## Hf4TiS10 [P-1], neutral S vacancy (site 2 of 5), 30-atom cell
optB88-vdW results
remark: doubtful
M_tot per cell: 0.463 μ_B
highest spin moment of any atom: 0.201 μ_B

## GaAl2As3 [P3m1], neutral gallium vacancy (VGa) (site 1 of 2), calculated in a cell of 36 atoms
GGA-PBE results
calculated widest gap in the density of states around E_F: 0.518 eV
calculated energy gap between occupied and unoccupied states: 0.000 eV

## tetragonal SiS2 (110) [I-42d], film thickness 7.8 Å
GGA-PBEsol results
electron affinity: 4.4 eV

## C54 TiGe2 (100), film thickness 6.2 Å
PBE+rVV10L results
D(E) averaged from about 0.2 eV below to about 0.2 eV above E_F: 0.863 states/eV per atom

## orthorhombic PdGe
GGA-PBEsol results
atomic volume: 16 Å³/atom
observed: volume 15.75 Å³/atom (diffraction)

## HfPtS4 [P2/m], two-dimensional (2D) nanosheet, 2-layer
PBE+D3(BJ) results
remark: doubtful: the cells may differ in a second way, such as a distortion that only some of them made, so their differences needn't come from the stated change
electron effective mass m*: 0.47 mₑ

## ordered W0.5Mo0.5C [Pmm2], neutral carbon interstitial (C_i), 32-atom cell, chemical potentials of the pure elements
GGA-PBEsol results
E_f: 4.1 eV

## Cs3P2Br4Cl5 [P1]
SevenNet-0 (machine-learned potential) results
incompressibility: 5 GPa

## NiPdSi2 (100) [Pmn21], film thickness 6.8 Å
GGA-PBEsol results
nearest-neighbor distance averaged over all atoms: 2.284 Å
extent of the slab's atomic coordinates along the surface normal: 4.990 Å
shortest nearest-neighbor distance: 2.212 Å

## K4NaCl5 [R-3m]
WC results
atomic volume: 29 Å³/atom

## ordered Hg0.5Zn0.5Se (11-20) [P3m1], film thickness 4.2 Å
LDA results
electron affinity: 4.2 eV

## B20 CoSi [P213], gold substituting for cobalt (AuCo), substituted fraction x = 1/16
GGA-PBE results
a: 4.472 Å
mean dopant-site bond length (CN = 13): 2.642 Å
volumetric strain based on volume per atom: 2.889 %

## Na2Au2PbGe [Cm]
GGA-PBE results
lowest optical phonon frequency at Γ (imaginary shown as negative): 38.80 cm⁻¹

## CsCl-type AlIr, neutral aluminum vacancy (VAl), calculated in a cell of 32 atoms
r²SCAN results
mean outward relaxation of the nearest neighbours around the defect: 0.011 Å
largest displacement of a host atom: 0.060 Å

## MnMoN2 [P63/mmc], (11-20) surface, 4.2 Å film
MACE-MPA-0 (machine-learned potential) results
surface energy σ: 2.0 J/m2

## InSe [Pnnm]
PBEsol+D3(BJ) results
calculated energy gap: 0.8 eV
observed: InSe (phase not stated): band gap 1.26 eV